First-principles data

## Nb3Ru2Mo4 (space group P-3m1)
r2SCAN results
e-ph resistivity at 300 K (I ∥ ab): 52.24 μΩ cm
phonon contribution to the c-axis resistivity at 300 K: 31.94 μΩ cm
electron-phonon coupling constant λ: 1.037
mean free path of electrons at 300 K: 2.378 nm

## aluminum monoxycarbide (Al2CO) (space group R-3m), +1.5% biaxial strain parallel to (10-10)
GW (G0W0@r2SCAN) results
calculated minimum direct band gap: 1.942 eV

## hcp indium
vdW-DF-C09 results
cell volume per atom: 26.7 A^3/atom
experiment: In (I4/mmm): volume = 25.49 Å³/atom (diffraction)

## LiSbTe2 (space group R-3m)
PET-OMat-S (machine-learned potential) results
lowest zone-centre optic mode frequency (negative when imaginary): 37.19 cm-1

## LiZrPtIn (space group F-43m)
MACE-MPA-0 (machine-learned potential) results
VRH shear modulus G: 60.56 GPa
VRH Young's modulus: 157.0 GPa
elastic stiffness coefficient c11: 181.1 GPa
elastic stiffness coefficient c12: 102.2 GPa
elastic stiffness coefficient c44: 80.71 GPa
Poisson's ratio (Hill): 0.296

## TiW2C2 (space group Immm)
r2SCAN results
remark: without LO-TO splitting
ω_max(Γ): 698 cm-1

## zircon-type hafnium orthosilicate, +3% shear deformation between [110] and [001]
r2SCAN results
remark: without LO-TO splitting
ω_max(Γ): 1034 cm-1
experiment: unstrained HfSiO4 (I41/amd): highest zone-centre phonon = 1022 cm⁻¹ (powder, Raman spectroscopy)

## MgZn2S2Te (space group Imm2), uniaxial strain ∥ [100]: -1.6%
r2SCAN results
a: 3.968 angstrom
lattice constant b: 4.082 angstrom
c: 17.29 angstrom
ρ: 4.112 g/cm3
mean nearest-neighbor separation: 2.423 angstrom
minimum first-shell distance around S: 2.371 angstrom